Computed values

In the lab, CoPt (P4/mmm) shows a volume of 13.34 Å³/atom (diffraction). We ran PBE on L11 CoPt (remark: not the ground state) and found that its atomic volume is 14 Å³/atom.

When trigonal ordered GaP0.375As0.25Sb0.375 [#156] is calculated with PBE, the lattice parameter a is 4.116 Å, the c is 27.17 Å, the mass density is 4.857 g cm⁻³ and the mean NN distance is 2.483 Å.

We ran PBEsol on rhombohedral ordered Cd0.5Hg0.5Te [#160] (uniaxially strained by -0.5% along [1-100]) and found that its total energy per atom referenced to zero strain is 0.111 meV per atom and its uniaxial normal stress (compression negative) is -0.184 GPa.

We ran PBE on monoclinic YNaC2O6 [#5] (uniaxially strained by +0.8% along [100]) (remark: doubtful) and found that its hole effective mass m_h* harmonically averaged over directions is 3.617 mₑ.

Experimentally, PbTiO3 (P4mm) has a volume of 12.63 Å³/atom (diffraction). When cubic perovskite lead titanate is calculated with SCAN, the atomic volume is 12 Å³/atom.

When orthorhombic MnCrEu2As4 [#44] is calculated with PET-OMat-S (machine-learned potential), the lowest zone-center optical phonon frequency (negative if imaginary) is -114.0 cm^-1.

When Lu5Cr19C6 [Cmmm] is calculated with PBE, the lattice parameter a is 5.214 Å, the length of lattice vector b is 8.713 Å and the c is 16.56 Å.

We ran rigid-ion Morse (force field) on Ca2TiZrO6 [P4/mmm] (at 4 GPa) and found that its atomic volume is 12 Å³/atom.